[PET-MAD-S 1.6 (machine-learned potential)] Nb3CAs (Cmcm, #63): mean atomic volume = 15 A^3/atom
[r²SCAN] Sr6Se2TeS3 (Cm, #8): mean atomic volume = 30 A^3/atom
[LDA] alpha-MnS: mean atomic volume = 14 A^3/atom [measured: volume = 17.82 Å³/atom (diffraction)]
[PET-OMat-S+D3(BJ) (machine-learned potential)] ordered Hg0.5Zn0.5Se0.25Te0.75 (P1, #1): mean atomic volume = 30 A^3/atom
[HSE06] In4Ga2SbP5 (C2/m, #12): mean atomic volume = 20 A^3/atom
[r²SCAN] La3CePt16In4 (P-43m, #215): mean atomic volume = 19 A^3/atom
[vdW-DF3-opt1] TlAg3Al2F10 (Pmm2, #25): mean atomic volume = 15 A^3/atom
[r2SCAN+D3(BJ)] MgGeO3 (P2_1/m, #11): mean atomic volume = 12 A^3/atom [measured: MgGeO3 (C2/c): volume = 10.88 Å³/atom (293 K, diffraction)]
[MACE-MPA-0 (machine-learned potential)] CaZrIr2Al (I-4m2, #119): mean atomic volume = 20 A^3/atom
[PET-MAD-S 1.6 (machine-learned potential)] RaGaAs (P3m1, #156): mean atomic volume = 31 A^3/atom
[optB88-vdW] RbCuZnS2 (Cmme, #67): mean atomic volume = 23 A^3/atom
[MACE-MPA-0 (machine-learned potential)] GdPt2Si2 (P4/nmm, #129): mean atomic volume = 18 A^3/atom [measured: volume = 17.17 Å³/atom (diffraction)]
[r²SCAN] In2Al2P3As (Cm): mean atomic volume = 24 A^3/atom
[r²SCAN] Ba2CuAu4Sb3 (P-4m2): mean atomic volume = 25 A^3/atom
[r²SCAN] Pb3S2Te (C2/c): mean atomic volume = 29 A^3/atom
[r²SCAN] Ca4AuZn (P4/mmm): mean atomic volume = 30 A^3/atom
[GGA-PBEsol] Pd3PtSi4 (Pm): mean atomic volume = 15 A^3/atom
[GGA-PBEsol] AuPO4 (I-4, #82): mean atomic volume = 13 A^3/atom
[GGA-PBEsol] Ta5Sb4 (I4/m, #87): mean atomic volume = 20 A^3/atom [measured: volume = 20.62 Å³/atom (293 K, diffraction)]
[MACE-MPA-0+D3(BJ) (machine-learned potential)] Cs2KMoBr3Cl3 (Fmm2, #42): mean atomic volume = 34 A^3/atom
[r²SCAN] Ca2Sb2O2Se3 (C2/m, #12): mean atomic volume = 22 A^3/atom
[HSE06] MgGeN2 (P2_1/c, #14): mean atomic volume = 12 A^3/atom
[PET-OMat-S (machine-learned potential)] Y2NiGe2 (C2/m, #12): mean atomic volume = 20 A^3/atom
[r²SCAN] Zr4C2PSe (P-6m2, #187): mean atomic volume = 16 A^3/atom